Calculated properties

cubic NbRhCo4 in F-43m, up-up-down-down antiferromagnetic order by AM05 => magnetic moment 0.0 μB/atom
tetragonal NbAg in P4/nmm by HSE06 => calculated band-gap energy 0.0 eV
Pt4AuZn3 in I4/mmm by SevenNet-l3i5 (machine-learned potential) => G_VRH 42.51 GPa, E_Hill 118.8 GPa, elastic tensor component C11 228.3 GPa, elastic tensor component C12 183.9 GPa, elastic tensor component C13 168.0 GPa, elastic tensor component C33 236.8 GPa
cubic ZnCuAl4O8 in F-43m, at 8 GPa by SCAN => magnetic moment 0.1 μB/atom
tetragonal RbZnBi in P4/nmm by PBEsol => G_VRH 10.20 GPa, E_Hill 26.00 GPa, elastic tensor component C11 37.63 GPa, elastic tensor component C12 14.12 GPa, elastic tensor component C13 12.50 GPa, elastic tensor component C33 23.89 GPa
trigonal GaAlNSb in P3m1 by PBEsol => 589 nm reflectivity 25.07 %, n at 589 nm 2.163, extinction coefficient at 589 nm 1.242, n at 193 nm 1.225, extinction coefficient at 193 nm 2.393
trigonal TaPt2S3Se3 in P3m1 by r2SCAN+D3(BJ) => mean atomic volume 21 Å³/atom
orthorhombic AgTiSnS4 in Imma, uniaxial [001] strain of +2% by v2-sregTM => calculated band-gap energy 0.0 eV
tetragonal Mo2Si3 in P-4c2 by r²SCAN => ρ_calc 5.964 g/cm³, nearest-neighbor distance averaged over all atoms 2.450 Å, length of lattice vector a 5.758 Å, c lattice constant 9.276 Å, average distance from the Mo site to its first coordination shell 2.589 Å
Sc6WO12 in R-3, +1% uniaxial strain along [1-100] by PBEsol => mean atomic volume 11 Å³/atom [expt.: unstrained Sc6WO12 (R-3): volume = 11.66 Å³/atom (diffraction)]
1T-palladium diselenide, +3.6% [0001]/[1-100] shear strain by LDA => density of states within about 0.2 eV of the Fermi energy 0.406 states/eV per atom, Fermi-surface average of vF 5.886 10⁵ m/s, strain energy per atom 2.216 meV atom⁻¹, shear component of the stress tensor 1.197 GPa
A15 V3Pt in Pm-3n, -3% uniaxial strain along [111], other dimensions held by r²SCAN => nearest-neighbor distance averaged over all atoms 2.437 Å, shortest Pt nearest-neighbour distance 2.635 Å, distance from Pt to its farthest first-shell neighbor 2.665 Å
trigonal TiSn2S6 in P-31m by HSE06 => calculated band-gap energy 1.0 eV
IrMn in P4/mmm, +1% biaxial strain in the (001) plane by LDA => direction-averaged in-plane stress σip (positive for tension) 5.038 GPa
LiCrTe2 in P-3m1 by TASK => largest single-site spin moment (m_max) 3.266 μB [expt.: ordered moment = 3.09 μB (for Cr, 1.8 K, neutron powder diffraction)]
monoclinic C3H2F6O4S2 in P2_1, at 4 GPa by HSE06+D3 (remark: doubtful: two programs disagree under rVV10) => electron effective mass m* 3.33 m_0